1. RbN3 (rubidium azide) [C2/m]: r2SCAN, of the electrons alone, at long wavelengths optical refractive index 1.566, double refraction 0.376
2. SrCuSi [P-6m2]: DFT-r2SCAN spin polarization of the current (negative for minority spin) 0.0 %
3. ScIrGe [Pnma]: DFT-PBEsol square-wire resistivity ρ (w = 8 nm, T = 300 K) 100.2 uOhm cm
4. NbSe2I2 [C2/m]: DFT-r2SCAN electron DOS mass 3.71 m0, m*e along the lightest axis 0.61 m0, m*e along the heaviest axis 3.89 m0, splitting between the lowest and next conduction bands at the conduction band minimum 0.75 eV, hole density-of-states effective mass 3.43 m0, smallest principal effective mass of holes 1.35 m0
5. RbAuC4 [Fmmm]: r2SCAN+rVV10 crystal density 5.21 g/cm3, energy relative to competing phases -2 meV/atom, cohesive energy per atom 6.02 eV atom⁻¹, density of states at the Fermi energy 0.17 per eV per atom
6. KAs3O4Cl2 [P1]: DFT-HSE06 theoretical electronic band gap 3.9 eV
7. KPt2Cu2Sb2 [R-3m]: DFT-r2SCAN ΔEf -0.3 eV atom⁻¹
8. monoclinic NaSbS2 [C2/c]: DFT-HSE06 theoretical direct gap Eg^dir 1.68 eV, crystal density 3.52 g/cm3, energy relative to competing phases -53 meV/atom; vs observed: NaSbS2 (alloy, Fm-3m): smallest direct gap 2.0 eV (film, optical absorption); NaSbS2 (β, NaCl type, high-temperature modification, Fm-3m): density 3.54 g/cm³ (directly measured, not X-ray density)
9. Cs2MnGeCl6 [Amm2]: HSE06+D3 net spin moment 0.0 μB per atom
10. LiCa3NbN4 [C2/c]: DFT-r2SCAN ΔEf -1.2 eV atom⁻¹
11. CsAuS [Cmcm]: DFT-r2SCAN crystal density 5.90 g/cm3, energy relative to competing phases -30 meV/atom, cohesive energy per atom 3.27 eV atom⁻¹
12. Cs2AgPBr6 [Fm-3m]: r2SCAN+rVV10 electron DOS mass 0.64 m0, m*e along the lightest axis 0.26 m0, m*e along the heaviest axis 0.26 m0, splitting between the lowest and next conduction bands at the conduction band minimum 2.60 eV, hole density-of-states effective mass 1.02 m0, smallest principal effective mass of holes 0.35 m0